O4 Ti1 V2 (Fd-3m, no. 227) | DFT-HSE06 | calculated lowest direct bandgap: 2.03 eV
I1 Ta1 Te4 (P-1, no. 2) | G0W0 with spin-orbit coupling | calculated electronic band gap: 0.6 eV
kieserite-type CoSeO4·H2O | r2SCAN+rVV10 | net spin moment: 0.0 μB per atom
Ce1 I2 Te2 (11-2) surface (C2/m, no. 12) | r2SCAN+rVV10 | γ_surf: 0.2 J m-2
Be1 Ca1 Ge1 (P-6m2, no. 187) | DFT-r2SCAN | shear modulus: 51 GPa | elastic modulus: 120 GPa
In2 O5 Ti1 (Pnma, no. 62) | QSGW with the vertex | Eg (QSGW with vertex corrections): 4.97 eV | Eg^dir (QSGW + vertex): 5.00 eV
Ag2 Be1 Ge1 S4 (I-4, no. 82) | G0W0 from r2SCAN, with spin-orbit coupling where it matters, at 300 K | DOS mass of holes mdh from G0W0 quasiparticle bands: 1.80 m₀
Ba2Te3 (P-1) | DFT-r2SCAN | highest Γ-point phonon frequency without LO–TO splitting: 113 cm⁻¹ | absolute Raman efficiency of the dominant line in the 120–400 cm⁻¹ window: 0.0 10⁻⁹ per cm and steradian | combined scattering efficiency of all Raman peaks from 120 to 400 cm⁻¹ (longitudinal optical phonons omitted): 0.0 10⁻⁹ per cm and steradian
F6 K1 Ta1 (P4_2/mcm, no. 132) | DFT-r2SCAN | ρ_calc: 4.14 g/cc | energy relative to competing phases: -42 meV atom⁻¹ | E_coh per atom: 5.27 eV/atom
In1 Mg8 (211) surface (I4/mmm, no. 139) | DFT-r2SCAN | γ_surf: 0.7 J m-2
Cs1 Hg1 La1 Te3 (Cmcm, no. 63) | DFT-r2SCAN | e-ph coupling parameter for 0.1 doped holes per atom using the r²SCAN functional: 0.28 | logarithmic average phonon frequency ω_log at 0.1 holes per atom in r2SCAN: 5.3 meV | r2SCAN superconducting transition temperature from anisotropic theory with 0.1 holes per atom: 0.0 K | superconducting Tc at 0.1 holes/atom (r2SCAN): 0.0 K
FeB-type HfSi (Pnma) | DFT-r2SCAN | formation energy: -0.9 eV/atom [measured: formation enthalpy -142 kJ/mol (298 K)]
B4 Nb1 Ni11 O20 (Pmc2_1, no. 26) | r2SCAN+U | ρ_calc: 5.38 g/cc | energy relative to competing phases: 9 meV atom⁻¹
rock-salt CaO (Fm-3m) | r2SCAN+U+rVV10 | formation energy: -3.3 eV/atom [measured: formation enthalpy -151.7 kcal/mol (rock salt)]
A15 V3Si (Pm-3n, no. 223) | Meep, on r2SCAN | wire-grid polarisation extinction ratio for 365 nm light: 35.3 dB | wire-grid polarizer transmittance at 365 nm: 68 %
Ge5Te6 (C2/m) | r2SCAN+D4 | ρ_calc: 6.31 g/cc | energy relative to competing phases: 60 meV atom⁻¹ | density of states at the Fermi level: 0.55 per eV per atom
As2 O9 Sc4 (P1, no. 1) | r2SCANh | electronic part of the relative permittivity (εel): 3.74 | lowest optical phonon frequency at Γ: 63 cm⁻¹ | highest Γ-point phonon frequency including LO–TO splitting: 794 cm⁻¹
Bi2 O5 Ti1 (Cmc2_1, no. 36) | DD-RSH-CAM with spin-orbit coupling | calculated DD-RSH-CAM minimum direct gap minus fundamental gap: 0.02 eV
O9 Y1 Zr4 (P1, no. 1) | DFT-r2SCAN (remark: the magnetic order is undecided) | net spin moment: 0.1 μB per atom
Lu3 Pt4 (R-3, no. 148) | r2SCAN with the coupling to phonons | electronic specific heat coefficient γ calculated with r2SCAN: 7.28 mJ/(mol K²)
Ge1 Mn1 O3 (010) surface (C2/c, no. 15) | r2SCAN+U | γ_surf: 0.8 J m-2
In6MoO12 (R-3) | AMSET without the carriers' screening of phonons (r2SCAN's bands fitted to HSE06's, with spin-orbit coupling) | ratio of POP to total scattering rate for electrons in the pristine crystal at T = 900 K: 98 % | n-type power factor anisotropy at 900 K (AMSET, best-axis peak over worst-axis value at the same doping): 1.1 | (S²σ)_max along the best-performing axis (n-type, T = 900 K, AMSET): 1.0 μW/(cm K²) | electrical conductivity at an electron concentration of 10¹⁹ cm⁻³ and 900 K (AMSET): 0.00 S/cm | electron mobility at n = 10¹⁹ cm⁻³ and 900 K (AMSET): 0.0 cm2/V·s
Cs2 Se3 Sn1 (C2/m, no. 12) | r2SCAN+rVV10 | ρ_calc: 4.37 g/cc | energy relative to competing phases: -29 meV atom⁻¹ | E_coh per atom: 3.28 eV/atom
Ga1 Ni1 Zn1 (P6_3/mmc, no. 194) | isotropic Eliashberg theory in r2SCAN | isotropic Eliashberg Tc (r2SCAN): 0.0 K
Gd1 Na1 O6 Ti2 (Pmn2_1, no. 31) | r2SCAN+U | ρ_calc: 5.55 g/cc | energy relative to competing phases: 26 meV atom⁻¹
CaBi2Se4 (R-3m), (0001) surface | r2SCAN+rVV10 | ionization energy: 6.3 eV
MgIn5S8 (F-43m), (100) surface | DFT-r2SCAN | γ_surf: 0.3 J m-2
calcite-type ScBO3 (R-3c) | r2SCANh | net spin moment: 0.0 μB per atom
fcc CoH | DFT-r2SCAN | max. atomic moment: 1.55 μB | spontaneous magnetization: 0.00 T | FM stabilisation energy against the most favourable competing order: -38 meV per magnetic atom [measured: ordered moment 1.3 μB (powder, for Co)]
Ag1 O4 Ru1 (I4_1/a, no. 88) | r2SCAN+DMFT at 600 K | change in resistivity ρ on lowering the assumed scattering rate from Γ to Γ/10: 78 %
B2 Co3 Zr1 (P6/mmm, no. 191) | r2SCAN+rVV10 | width of the hyperbolic energy window: 0.00 eV | C* value in CIELAB colour space: 4 | lightness L*: 79 | CIELAB a*: 3 | CIE 1976 colour parameter b*: 3 | lowest plasma energy ħω_p over all polarisations: 2.96 eV
P1 Sb1 Sn1 Zn1 (Cc, no. 9) | Boltzmann equation in r2SCAN | off-diagonal fraction κOD/κL at room temperature (BTE, r2SCAN): 0.48 % | max-to-min anisotropy ratio of the phonon thermal conductivity at room temperature from r²SCAN BTE calculations: 1.04 | lattice contribution to the thermal conductivity along the least conducting axis at room temperature, calculated by solving the BTE with the r²SCAN functional: 13.03 W/(m·K) | average phonon broadening relative to mode frequency at room temperature from the BTE with the r2SCAN functional: 0.52 % | r²SCAN-calculated mean κph at room temperature: 13.3 W/(m·K)